Cd₃SeTe₂ (Imm2, orthorhombic), biaxially strained by +2.25% in the (001) plane, cell otherwise fixed by HSE06@PBE → calculated smallest valence-to-conduction band gap at the same k-point 1.170 eV
Be2Cd2HgSe5 (P3m1) by PBE+D3(BJ) (remark: doubtful: the gap is so narrow that the bands may be crossed or inverted) → calculated smallest valence-to-conduction band gap at the same k-point 0.131 eV
Cs₃BiSbBr₉ (P3m1, trigonal), shear strain of +1.12% between the [112̄0] and [11̄00] directions by HSE06@PBE → calculated smallest valence-to-conduction band gap at the same k-point 2.766 eV
YAgTi₂O₆ (I4̄2m, tetragonal), at the lattice parameters of ScAgTi₂O₆ by DFT (PBE) → calculated smallest valence-to-conduction band gap at the same k-point 1.457 eV
anatase-type SnO2 (I41/amd), +3% uniaxial strain along [001] by DFT-LDA → calculated smallest valence-to-conduction band gap at the same k-point 1.887 eV [experimental value: unstrained SnO2 (rutile, P42/mnm): band gap = 3.54 eV (298 K, direct)]
yttrium(III) oxide (P2₁/m, monoclinic), biaxially strained by +1.5% in the (010) plane, cell otherwise fixed by DFT (r2SCAN) → calculated smallest valence-to-conduction band gap at the same k-point 3.381 eV [experimental value: unstrained Y2O3 (Ia-3): band gap = 5.6 eV (approximate value)]
Al₂CTe (R3m, rhombohedral), shear strain of +4.5% between the [11̄00] and [0001] directions by hybrid DFT (HSE06) → calculated smallest valence-to-conduction band gap at the same k-point 1.072 eV
GaAl₂N₃ (I4̄m2, tetragonal) by HSE06@PBE → calculated smallest valence-to-conduction band gap at the same k-point 4.575 eV [experimental value: GaAl2N3 (alloy, P63mc): band gap = 4.87 eV (film, optical transmittance and reflectance)]
AuBiF₄ (Cmmm, orthorhombic) by r2SCAN+D3(BJ) → calculated smallest valence-to-conduction band gap at the same k-point 0.865 eV
PtSSe, freestanding sheet by DFT (PBEsol) → calculated smallest valence-to-conduction band gap at the same k-point 1.603 eV
beta-silver aluminum oxide, under biaxial strain of +2.4% in the (010) plane by DFT-LDA → calculated smallest valence-to-conduction band gap at the same k-point 0.851 eV
WAsBr, sheet, +0.5% biaxial strain in its plane by rev-vdW-DF2 → calculated smallest valence-to-conduction band gap at the same k-point 0.867 eV